Simulation summary

GGA-PBEsol run on Cd3Zn4Se7 (No. 160), +2% (0001) biaxial strain, out-of-plane dimension fixed finished: lowest zone-centre optic mode frequency (negative when imaginary) = 22.53 cm⁻¹
HSE12s run on Sc3YO (Pm-3m), at 0.5 GPa (remark: without LO-TO splitting) finished: ω_max(Γ) = 233 cm⁻¹
HSE run on HfTi2N2 (Immm) finished: lowest zone-centre optic mode frequency (negative when imaginary) = 157.4 cm⁻¹
HISS+SOC run on La2Ni3Ge (No. 187) finished: calculated VBM–CBM gap = 0.00 eV
evGW0@r2SCAN run on Na3HF2 (No. 71), -1.6% strain applied along the [001] axis finished: calculated smallest direct gap = 9.765 eV
GGA-PBEsol run on Co2Ni4In2BC (No. 139) finished: formation energy from the elements = -0.14 eV/atom
GGA-PBEsol run on CdMoN2 (No. 186), keeping the ZnMoN2 lattice finished: N(E) within ~0.2 eV of EF = 0.063 states/eV per atom
GGA-PBEsol run on GaIn6P2As5 (R3m) finished: lowest zone-centre optic mode frequency (negative when imaginary) = 26.05 cm⁻¹
LDA run on KNa2Sb (No. 225) finished: volume = 26.6 Å^3/atom
GGA-PBEsol run on TaPt2 (No. 71), pressurized to 6 GPa finished: volume = 15.2 Å^3/atom [observed: TaPt2 (Cmcm) at ambient pressure: volume = 15.90 Å³/atom (diffraction)]
HSE run on MgCd4S3Te2 (R3m) finished: volume = 28.8 Å^3/atom
PET-MAD-S 1.6 (machine-learned potential) run on Pb2SrS3 (Immm), on the lattice of Ba2SrS3 (remark: without LO-TO splitting) finished: ω_max(Γ) = 180 cm⁻¹
GGA-PBEsol run on LiBa2CuO4 (No. 123) (remark: doubtful) finished: electron effective mass = 1.39 m0
LDA+SOC run on calcium monotelluride (No. 194) finished: volume = 30.4 Å^3/atom [observed: CaTe (Fm-3m): volume = 31.93 Å³/atom (diffraction)]
r²SCAN run on Ga6P5As (Pmm2) finished: formation energy from the elements = -0.51 eV/atom
GGA-PBEsol run on CaSnWO6 (No. 149) finished: bulk elastic modulus = 101 GPa